DFT results

| Compound | Symmetry | System | Theory | Remark | Highest-frequency Γ mode without LO–TO splitting [1/cm] | expt. |
|---|---|---|---|---|---|---|
| Ca2Ga3Si | Cm | - | PBEsol | without LO-TO splitting | 262 | - |
| 4H-silicon carbide | - | [0001]–[1-100] shear strain: +4.5% | Tersoff (force field) | without LO-TO splitting | 995 | unstrained SiC (3-layer polytype, F-43m): highest zone-centre phonon 795 cm⁻¹ (Raman) |
| Ag2P2O7 | C2/m | [001]–[010] shear strain: +2.25% | MACE-MPA-0 (machine-learned potential) | without LO-TO splitting | 987 | - |
| Cd3Hg2Se5 | I-4m2 | - | Stillinger-Weber (force field) | without LO-TO splitting | 255 | - |
| AlGa2Ge | P4/mmm | - | PET-OMat-S (machine-learned potential) | without LO-TO splitting | 181 | - |
| SrCaHf2N4 | P4mm | - | HSE06 | without LO-TO splitting | 762 | - |
| calcium oxide | P63/mmc | - | r²SCAN | without LO-TO splitting | 535 | CaO (Fm-3m): highest zone-centre phonon 295 cm⁻¹ (infrared dielectric response) |
| Hf2CoN | Cmcm | -2.4% strain along the [010] axis, no transverse cell relaxation | PET-MAD-S 1.6 (machine-learned potential) | without LO-TO splitting | 521 | - |
| K2CaCl4 | C2/m | - | r²SCAN | without LO-TO splitting | 252 | - |
| L12 PtPd3 | Pm-3m | - | HSE06 | without LO-TO splitting | 219 | - |
| diamond (carbon) | - | [001]–[110] shear strain: +1.12% | LDA | without LO-TO splitting | 1338 | unstrained C (diamond, Fd-3m): highest zone-centre phonon 1332 cm⁻¹ (single crystal, Raman) |
| CdSnSe2 | P4/mmm | using the PbSnSe2 cell parameters | HSE06 | without LO-TO splitting | 92 | - |
| NbMo2 | P4/nmm | - | PET-MAD-S 1.6 (machine-learned potential) | without LO-TO splitting | 225 | - |
| PbSnSSe | R3m | - | r²SCAN | without LO-TO splitting | 190 | - |
| InGaNAs | R3m | -3% (0001) biaxial strain | PBEsol | without LO-TO splitting | 553 | - |
| RbTlCuAuI4 | C2 | +1% uniaxial strain along [100] | PET-OMat-S (machine-learned potential) | without LO-TO splitting | 244 | - |
| Zr3Au | P4/mmm | - | r²SCAN | without LO-TO splitting | 196 | - |
| CaCuPN | P4/nmm | - | HSE06 | without LO-TO splitting | 994 | - |
| D019 Mn3Ge | - | -1.5% [0001] uniaxial strain | MACE-MPA-0 (machine-learned potential) | without LO-TO splitting | 226 | - |
| Pb6SSe5 | C2/m | - | HISS | without LO-TO splitting | 171 | - |
| Na2AgAs | Cmcm | - | PBEsol | without LO-TO splitting | 245 | - |
| Ni5InP | P4/mmm | - | PET-OMat-S (machine-learned potential) | without LO-TO splitting | 379 | - |
| Y3Rh2Ag | P4/mmm | +1.5% biaxial strain in the (001) plane | PET-OMAD-S (machine-learned potential) | without LO-TO splitting | 186 | - |
| titanium aluminide | Pnma | - | PET-OMAD-S (machine-learned potential) | without LO-TO splitting | 356 | - |
| Li2CdZnAs2 | R3m | - | LDA | without LO-TO splitting | 355 | - |
| SrZnGa | Imm2 | - | PBEsol | without LO-TO splitting | 174 | - |
| La3Bi6SbAs2 | C2/m | +0.5% biaxial strain in the (010) plane | r²SCAN | without LO-TO splitting | 134 | - |
| Ca4TeSeF4 | Cmmm | (001) biaxial strain, ε_∥ = +3%, ε_⊥ = 0 | r²SCAN | without LO-TO splitting | 357 | - |
| CaTaN2 | R-3m | - | PBEsol | without LO-TO splitting | 622 | - |
| NiZnAl | Imma | - | PET-OMat-S (machine-learned potential) | without LO-TO splitting | 374 | - |
| HfRu2Ga | P4/mmm | - | PBEsol | without LO-TO splitting | 235 | - |
| indium monoselenide | Pnnm | - | r²SCAN | without LO-TO splitting | 235 | InSe (γ (3R), R3m): highest zone-centre phonon 225 cm⁻¹ (single crystal, A1 nonpolar mode, Raman scattering) |